First-principles data

With DFT-PBEsol, we obtain for rhombohedral Ca₂AuP (R3m) a lowest zone-centre optic mode frequency (negative when imaginary) of 76.96 cm-1.
Calculations on orthorhombic HfTiGe₄ (Amm2) with DFT-PBEsol yield an E_f of -0.53 eV/atom.
Calculations on tetragonal Li₂TlI₃ (P-4m2) (pressurized to 4 GPa) with AM05 (remark: without LO-TO splitting) yield a highest optical phonon frequency at Γ of 424 cm-1.
Calculations on tetragonal Au₂CdSiTe₄ (I-42m) with N12 yield a GH of 17.36 GPa, a Young's modulus (Voigt–Reuss–Hill average) of 46.74 GPa, a C11 of 65.34 GPa, a C12 of 43.19 GPa, a C13 of 43.97 GPa and a C33 of 62.64 GPa.
With DFT-PBEsol, we obtain for cubic SrCaAg₂ (Fm-3m) a mean density of states in a window of roughly ±0.2 eV centred on EF of 0.762 states/eV per atom, a ⟨vF⟩ of 5.846 10⁵ m/s, a GH of 16.24 GPa, a Young's modulus (Voigt–Reuss–Hill average) of 42.50 GPa, a C11 of 55.31 GPa and a C12 of 27.76 GPa.
Calculations on γ-Ge₃N₄ (uniaxially strained by +2% along [001], zero transverse strain) with Hartree-Fock yield an E_strain of 5.818 meV atom⁻¹ and a uniaxial stress σ (positive in tension) of 9.481 GPa.
Calculations on tetragonal KAlSnO₄ (I-4) with r2SCAN+D3(BJ)-ATM (remark: without LO-TO splitting) yield a highest optical phonon frequency at Γ of 843 cm-1.
Calculations on tetragonal Sc₄HfCu (P4/mmm) (in the Sc₄HfAg lattice) with DFT (r2SCAN) yield a theoretical energy gap of 0.00 eV.
With AM05, we obtain for monoclinic Rh₄Ni (C2/m) a magnetization M of 0.13 μB/atom.
With GW (G0W0@r2SCAN), we obtain for monoclinic HfZrSnS₆ (Cm) ((001) biaxial strain, ε = +1%) a theoretical energy gap of 1.59 eV.
Calculations on monoclinic BiSb₃Te₆ (Pm) with DFT (LDA) yield an E_f of -0.14 eV/atom.
Calculations on In2SnSe5 (P1) with DFT-PBEsol (remark: doubtful) yield a relative permittivity εr (electronic contribution, averaged over directions) of 8.227 and a polarization-averaged long-wavelength refractive index of 2.868.
With AM05, we obtain for tetragonal La₂Zn₂AsSbO₂ (P4mm) ((001) biaxial strain, ε = +2.4%) an E_strain of 9.472 meV atom⁻¹ and an avg. in-plane stress (+ = tension) of 3.202 GPa.
With DFT-PBEsol, we obtain for tetragonal Hf₂Pd (I4/mmm) a volume of 18.8 Å^3/atom. As measured, it has a volume of 19.48 Å³/atom (diffraction).
Calculations on trigonal Pb₆SSeTe₄ (P3m1) with r2SCAN+rVV10 (remark: without LO-TO splitting) yield a highest optical phonon frequency at Γ of 193 cm-1.
With DFT (r2SCAN), we obtain for rhombohedral KLi₂As (R-3m) an orientationally averaged effective hole mass (harmonic average) of 0.405 m_e.
Calculations on SnCdSe2 (P63mc) with DFT (LDA) yield an E_f of -0.37 eV/atom.
Calculations on tetragonal AgIn₂PSe₂ (I-4m2) (under biaxial strain of +1% in the (001) plane, other dimensions fixed) with optPBE-vdW (remark: without LO-TO splitting) yield a highest optical phonon frequency at Γ of 284 cm-1.
Calculations on cubic Ru₃Ga (Fm-3m) with r2SCAN+rVV10 yield a mean density of states in a window of roughly ±0.2 eV centred on EF of 0.908 states/eV per atom, a ⟨vF⟩ of 2.599 10⁵ m/s, a spin polarization near the Fermi level of 37.14 % and a largest local magnetic moment (spin contribution) of 1.700 μ_B.
With DFT (LDA), we obtain for hexagonal ZrN (P-62m) ((0001) biaxial strain, ε = +1.2%) a mean density of states in a window of roughly ±0.2 eV centred on EF of 0.690 states/eV per atom.
With PBEsol+DMFT, we obtain for MgVO2 (C2/m) (+1% uniaxial strain along [100]) a largest screened d-shell local moment in the paramagnetic phase of 2.887 μ_B and a largest instantaneous d-electron local moment of 2.966 μ_B.
Calculations on tetragonal Na₂ClBr (P4/mmm) with TPSS yield a volume of 25.3 Å^3/atom.
With PBEsol+D3(BJ)-ATM, we obtain for chalcopyrite MgSiAs₂ (I-42d) (pressurized to 2 GPa) (remark: without LO-TO splitting) a highest optical phonon frequency at Γ of 415 cm-1.
Calculations on Ti3WAl4 (C2) with DFT (r2SCAN) yield a mean W-site bond distance (CN = 12) of 2.830 angstrom.
Calculations on hafnon (HfSiO₄) with DFT (LDA) yield a volume of 10.5 Å^3/atom. As measured, it has a volume of 10.73 Å³/atom (diffraction).
With DFT-PBEsol, we obtain for orthorhombic Ge₃C (Imm2) a Vickers hardness predicted by an empirical model of 10.18 GPa, a polycrystalline P-wave velocity of 5.822 km s⁻¹, an aggregate shear-wave velocity VS of 3.455 km s⁻¹ and a Debye temperature (elastic) of 443.9 K.
Calculations on cubic Sr₃PCl₃ (Pm-3m) with RPA@r2SCAN yield an E_f of -2.32 eV/atom.
Calculations on rhombohedral B₄AsSb₃ (R3m) with hybrid DFT (HSE06) yield a theoretical minimum direct band gap of 1.634 eV.
With DFT (r2SCAN), we obtain for tetragonal Ga₂Se₂Te (I4₁md) (uniaxial strain ε = -0.5% along [001]) a volume of 29.1 Å^3/atom. Experiment gives unstrained Ga2Se2Te (I41md) a volume of 28.26 Å³/atom (diffraction).
Calculations on AgCuMgSnTe4 (I-4) (+2% uniaxial strain along [001]) with DFT-PBEsol yield a lowest zone-centre optic mode frequency (negative when imaginary) of 35.30 cm-1.
Calculations on orthorhombic TiNbGe (Pmmn) with BEEF-vdW yield a mean density of states in a window of roughly ±0.2 eV centred on EF of 0.673 states/eV per atom.
Calculations on hexagonal Pd₂Cu (P6₃/mmc) with DFT (r2SCAN) yield a volume of 13.9 Å^3/atom.